Computed values

CsSrInCl6 (space group P312) by DFT-r2SCAN => a 7.164 Å, unit-cell parameter c 7.544 Å, density 2.714 g/cm³, nearest-neighbor distance averaged over all atoms 2.687 Å
Pt2AuZn3 (space group P4/mmm), under 3 GPa by DFT-r2SCAN => a 2.841 Å, unit-cell parameter c 10.72 Å, density 15.02 g/cm³, nearest-neighbor distance averaged over all atoms 2.661 Å, shortest Au–X distance (X in the first shell) 2.782 Å, first-shell Au bond distance (max.) 2.841 Å
ordered Cd0.4Zn0.6O (space group Cm), +1.2% uniaxial deformation along [100] by DFT-HSE06 => a 11.38 Å, lattice constant b 3.347 Å, unit-cell parameter c 8.265 Å, density 6.151 g/cm³, nearest-neighbor distance averaged over all atoms 2.020 Å, shortest Zn–X distance (X in the first shell) 1.966 Å
In2Ga5As6Sb (space group R3m) by DFT-r2SCAN => a 4.145 Å, unit-cell parameter c 71.24 Å, density 5.402 g/cm³, nearest-neighbor distance averaged over all atoms 2.486 Å
Hf4N (space group Pm-3m) by DFT-r2SCAN => a 4.498 Å, density 13.28 g/cm³, nearest-neighbor distance averaged over all atoms 2.436 Å
BaCaBeSb2 (space group Cmc21), under 0.5 GPa by DFT-r2SCAN => a 4.544 Å, lattice constant b 17.92 Å, unit-cell parameter c 7.314 Å, density 4.795 g/cm³, nearest-neighbor distance averaged over all atoms 2.905 Å, shortest Be–X distance (X in the first shell) 2.655 Å
CaMg3O4 (space group Cmmm) by DFT-r2SCAN => a 6.193 Å, lattice constant b 8.743 Å, unit-cell parameter c 3.086 Å, density 3.518 g/cm³, nearest-neighbor distance averaged over all atoms 2.145 Å
MoRu3 (space group P63/mmc) by DFT-r2SCAN => a 5.460 Å, unit-cell parameter c 4.328 Å, density 11.86 g/cm³, nearest-neighbor distance averaged over all atoms 2.677 Å, shortest interatomic distance involving Ru 2.677 Å
RhSi2 (space group Fm-3m) by DFT-r2SCAN => a 5.640 Å, density 5.889 g/cm³, nearest-neighbor distance averaged over all atoms 2.442 Å, Rh–neighbour distance averaged over the 8 closest atoms 2.442 Å
ordered Si0.5Sn0.5 (space group Pmma), under 4 GPa by DFT-r2SCAN => a 4.100 Å, lattice constant b 4.182 Å, unit-cell parameter c 5.947 Å, density 4.782 g/cm³, nearest-neighbor distance averaged over all atoms 2.472 Å, shortest Si–X distance (X in the first shell) 2.391 Å
chalcopyrite-type CuPN2, +1.6% uniaxial deformation along [001] by DFT-r2SCAN => a 4.433 Å, unit-cell parameter c 7.794 Å, density 5.313 g/cm³, nearest-neighbor distance averaged over all atoms 1.759 Å, shortest N–X distance (X in the first shell) 1.647 Å, first-shell N bond distance (max.) 1.647 Å [experiment: unstrained CuPN2 (I-42d): a = 4.503, c = 7.616 Å (powder X-ray diffraction)]
ZrS2Br2 (space group C2/m), -1% (001) biaxial strain by HSE06+D3 => a 6.685 Å, lattice constant b 11.93 Å, unit-cell parameter c 7.195 Å, density 3.905 g/cm³, nearest-neighbor distance averaged over all atoms 2.410 Å, shortest S–X distance (X in the first shell) 2.036 Å
ordered Rb0.5K0.5O (space group C2/c), +1.5% uniaxial deformation along [001] by DFT-HSE06 => a 6.909 Å, lattice constant b 7.152 Å, unit-cell parameter c 6.789 Å, density 3.107 g/cm³, nearest-neighbor distance averaged over all atoms 2.108 Å, shortest K–X distance (X in the first shell) 2.693 Å
LiZnN (space group F-43m) by DFT-PBEsol => a 4.859 Å, density 4.997 g/cm³, nearest-neighbor distance averaged over all atoms 2.104 Å, shortest Zn–X distance (X in the first shell) 2.104 Å, first-shell Zn bond distance (max.) 2.104 Å [experiment: a = 4.877 Å (C1_b, ordered), density = 4.61 g/cm³ (antifluorite type)]
ZnTe (space group F-43m), +2.25% (111) biaxial strain by DFT-r2SCAN => a 6.180 Å, density 5.435 g/cm³, nearest-neighbor distance averaged over all atoms 2.650 Å, shortest Te–X distance (X in the first shell) 2.650 Å, first-shell Te bond distance (max.) 2.685 Å, ε_zz (z normal to the (111) plane) -1.217 % [experiment: unstrained ZnTe (F-43m): a = 6.104 Å (300 K); unstrained ZnTe (cubic, F-43m): density = 5.51 g/cm³ (298 K)]
rhombohedral CdSnO3, -1.5% uniaxial deformation along [11-20] by DFT-r2SCAN => a 5.483 Å, unit-cell parameter c 15.09 Å, density 7.156 g/cm³, nearest-neighbor distance averaged over all atoms 2.081 Å, shortest Sn–X distance (X in the first shell) 2.041 Å, first-shell Sn bond distance (max.) 2.118 Å [experiment: unstrained CdSnO3 (R-3): a = 5.453, c = 14.96 Å; unstrained CdSnO3 (perovskite type, Pnma): density = 7.615 g/cm³ (X-ray cell volume)]